C15 GdFe₂ (Fd3̄m) / vdW-DF2 / net magnetic moment μ: 1.2 Bohr magnetons per atom; vs measured: saturation moment per atom = 1.2 μB (C15 Laves (MgCu2 type))
MnGeAs₂ (I4̄2d) / MS2 / lattice constant a: 5.776 Å / c-axis lattice parameter: 10.972 Å
KSb₅S₈ (Pc) / r²SCAN-L / average volume per atom: 27 Å3/atom
α-SnSe / vdW-DF3-opt2 / theoretical direct band gap: 0.68 eV; vs measured: smallest direct gap = 1.3 eV
CdCl₂ (R3̄m) / r²SCAN+rVV10 (remark: the highest of several in any direction) / longitudinal optical phonon frequency at the Γ point: 238 cm⁻¹
B2 CoAl (Pm-3m) / HSE06 / formation energy from the elements: -0.5 eV per atom; vs measured: formation enthalpy = -26.4 kcal/mol (CsCl type)
inyoite (CaB₃O₃(OH)₅·4H₂O) / B3LYP / average volume per atom: 9 Å3/atom
Tl-2212 (Tl₂Ba₂CaCu₂O₈) / revPBE / formation energy from the elements: -1.4 eV per atom
TlBiS₂ (R3̄m) / AM05 / lattice constant a: 4.098 Å / c-axis lattice parameter: 21.975 Å; vs measured: a = 4.104, c = 21.93 Å (X-ray diffraction)
Ag₈GeS₆ (Pna2₁) / revTPSS (remark: it relaxed far from the starting structure) / lattice constant a: 15.131 Å / lattice constant b: 7.359 Å / c-axis lattice parameter: 10.408 Å; vs measured: a = 15.147, b = 7.469, c = 10.584 Å (powder X-ray diffraction, on the paper's own axes)
willemite (Zn₂SiO₄) / optB88-vdW / average volume per atom: 13 Å3/atom; vs measured: volume = 12.42 Å³/atom (diffraction)
Bi₂CdS₄ (C2/m) / MS2 / average volume per atom: 25 Å3/atom
La3CuGeSe7 (P63) / B3LYP / theoretical direct band gap: 2.62 eV; vs measured: band gap = 2.0 eV (hexagonal, approximate value)
orthorhombic Ru₂Si₃ / PBEsol / lattice constant a: 11.022 Å / lattice constant b: 8.938 Å / c-axis lattice parameter: 5.517 Å; vs measured: a = 10.991, b = 8.905, c = 5.495 Å (diffraction, on the paper's own axes)
O'3-NaNiO₂ (C2/m) / HSEsol / theoretical E_gap: 2.0 eV
zinc-blende ZnS (F-43m) / PBEsol / formation energy from the elements: -0.8 eV per atom; vs measured: formation enthalpy = -202.9 kJ/mol (sphalerite, 298 K)
orthorhombic CrAs / PBE0 / average volume per atom: 17 Å3/atom; vs measured: volume = 15.57 Å³/atom (diffraction)
scheelite-type EuWO₄ / B3LYP / lattice constant a: 5.495 Å / c-axis lattice parameter: 12.127 Å; vs measured: a = 5.411, c = 11.936 Å (scheelite type)
Cs2ZnGe3S8 (P21/c) / optB86b-vdW (remark: it relaxed far from the starting structure) / theoretical direct band gap: 1.99 eV
gamma-CuBr / PET-MAD, harmonic, on a structure that the potential relaxed and DFT didn't / Γ-point TO mode frequency: 136 cm⁻¹; vs measured: zone-centre TO phonon = 125 cm⁻¹ (zincblende)
chalcopyrite CuAlS₂ / revTPSS / G_iso: 32.7 GPa / effective isotropic Young modulus Y: 86.9 GPa / isotropic Poisson ratio ν: 0.330 / C11: 111 GPa / C12: 69.4 GPa / C13: 72.9 GPa
α-LiAlSi₂O₆ / r²SCAN+D3 / average volume per atom: 10 Å3/atom; vs measured: volume = 9.71 Å³/atom (293 K, diffraction)
kyawthuite (BiSbO₄) / r²SCAN+D3 / formation energy from the elements: -1.6 eV per atom
tarapacaite (K₂CrO₄) / B3LYP (remark: the highest of several in any direction) / longitudinal optical phonon frequency at the Γ point: 995 cm⁻¹